Simulation summary

AgCu2Sn [F-43m]
functional: PBE
density of states within about 0.2 eV of the Fermi level: 0.216 states/eV per atom
mean Fermi velocity: 12.25 10⁵ m/s

PdCo2RuGe2 (palladium cobalt ruthenium germanide) [P-6m2]
functional: PBEsol
density of states within about 0.2 eV of the Fermi level: 1.280 states/eV per atom
spin polarisation near the Fermi level: -47.78 %
largest spin moment on one atom: 1.026 μB

B2 WMo [Pm-3m]
functional: PBEsol
volume: 16 Å³ per atom

table salt [Fm-3m], in the unit cell of NaBr
functional: GW (G0W0 from PBE)
calculated band gap: 7.6 eV
experimental value: unstrained NaCl (Fm-3m): band gap = 8.5 eV

wurtzite ZnO [P63mc], -3% biaxial strain in the (0001) plane
functional: PW91
calculated band gap: 0.8 eV
experimental value: unstrained ZnO (hexagonal, P63mc): band gap = 3.3 eV

TiNbC2 [P4/mmm]
functional: PBE
formation energy: -0.8 eV per atom

intermetallic Hf2Zr [P-3m1], pressure: 1 GPa
functional: PBE
density of states within about 0.2 eV of the Fermi level: 0.841 states/eV per atom

C3Hf4N3Ti2 [Pm]
functional: PET-OMAD-S (machine-learned potential)
remark: without LO-TO splitting
highest zone-center phonon frequency: 705 cm⁻¹

TaPtSe4 [P2/m], on the lattice of TaPtS4
functional: r2SCAN+rVV10
density of states within about 0.2 eV of the Fermi level: 0.553 states/eV per atom

SnReSe4 (tin rhenium selenide) [P2/m]
functional: rev-vdW-DF2
density of states within about 0.2 eV of the Fermi level: 0.656 states/eV per atom
spin polarisation near the Fermi level: 17.74 %
largest spin moment on one atom: 0.746 μB

TaW2MoS8 (tantalum tungsten molybdenum sulfide) [P-6m2]
functional: LDA
remark: doubtful: it includes the strain energy of another functional's geometry
formation energy: -1.1 eV per atom

NaBCl4 [Cmcm]
functional: PBE+D3(BJ)
mean electron effective mass: 0.48 electron masses

Ga2In2SSe3 [P3m1], under uniaxial strain of -3% in the [11-20] direction, other dimensions fixed
functional: PBE+D3(BJ)
energy relative to the unstrained cell: 5.939 meV/atom
uniaxial stress, positive in tension: -2.516 GPa

cubic lead titanium oxide [Pm-3m]
functional: r²SCAN
calculated band gap: 2.0 eV

Mg3Zn5O8 (magnesium zinc oxide) [Imm2], biaxially strained by +0.75% in the (010) plane
functional: PBE
volume: 13 Å³ per atom

high-temperature clinoenstatite (MgSiO3) [C2/c], -2% uniaxial strain along [010]
functional: LDA
calculated band gap: 4.6 eV
experimental value: unstrained MgSiO3 (enstatite, Pbca): band gap = 8.8 eV (300 K, normal-incidence specular reflectance)

intermetallic TaCo3 [R-3m], +4.5% axial strain in the [0001] direction
functional: WC
density of states within about 0.4 eV of the Fermi level: 1.196 states/eV per atom

Sr2AuP (strontium gold phosphide) [Cmcm]
functional: r²SCAN
density: 5.328 g/cm³
mean distance to the nearest neighbour: 3.037 Å
lattice constant a: 4.278 Å
lattice constant b: 20.04 Å
lattice constant c: 5.863 Å
mean distance from the P site to its 6 nearest neighbours: 2.991 Å

PdNiGeSi [Pm], +1.6% uniaxial strain along [100]
functional: r²SCAN
volume: 14 Å³ per atom

BrCs2I [P4/mmm]
functional: PBEsol
remark: doubtful
hole mass (harmonic mean over directions): 1.103 m_e

intermetallic FePt2Pd [Pmmm], in the unit cell of FePt2Ni
functional: PBEsol
density of states within about 0.2 eV of the Fermi level: 0.995 states/eV per atom
mean Fermi velocity: 3.623 10⁵ m/s
spin polarisation near the Fermi level: 6.32 %
largest spin moment on one atom: 2.849 μB

B11 ZrAg [P4/nmm], -0.5% biaxial strain in the (100) plane
functional: PBEsol
density of states within about 0.2 eV of the Fermi level: 0.560 states/eV per atom
mean Fermi velocity: 4.933 10⁵ m/s
energy relative to the unstrained cell: 0.415 meV/atom
mean in-plane stress, positive in tension: -0.717 GPa

intermetallic NbMnCoAl [F-43m]
functional: PBEsol
remark: doubtful: the gap is so narrow that the bands may be crossed or inverted
calculated smallest direct gap: 0.115 eV

Al3BP4 [P-43m]
functional: PBE
lowest optical phonon at the zone centre (negative if imaginary): 156.5 cm⁻¹
mean electronic relative permittivity: 9.279

wurtzite gallium(III) arsenide [P63mc]
functional: RPBE+D3
shear modulus (Hill average): 40.07 GPa
Young's modulus (Hill average): 100.0 GPa
elastic constant C11: 124.7 GPa
elastic constant C12: 43.46 GPa
elastic constant C13: 27.38 GPa
experimental value: GaAs (phase not stated): shear modulus = 46.6 GPa (isotropic average); GaAs (zincblende, F-43m): Young's modulus = 120 GPa

CrNbS4 (chromium niobium sulfide) [P-6m2], biaxially strained by -0.5% in the (0001) plane
functional: rVV10
remark: doubtful
calculated band gap: 0.0 eV

HfTi3N4 (hafnium titanium nitride) [C2/m], biaxially strained by +2.4% in the (100) plane
functional: WC
density of states within about 0.4 eV of the Fermi level: 0.406 states/eV per atom

BaCoSnS4 (barium cobalt tin sulfide) [I-4], in the unit cell of BaCoSnSe4
functional: PBE
mean distance to the nearest neighbour: 2.468 Å
mean distance from the S site to its 2 nearest neighbours: 2.381 Å

NPZr2 [R-3m]
functional: PET-OMat-S (machine-learned potential)
bulk modulus: 177 GPa

Bi2Cr2O7 (bismuth chromium oxide) [Fd-3m]
functional: PBE+U
net magnetic moment: 0.7 μB per atom

Br10ClIRb12 [C2/m]
functional: HSE06@PBE
calculated smallest direct gap: 4.793 eV

Ti2V2Si3Pd [Pm], -1% uniaxial strain along [001]
functional: MACE-MPA-0 (machine-learned potential)
energy relative to the unstrained cell: 0.373 meV/atom
uniaxial stress, positive in tension: -0.797 GPa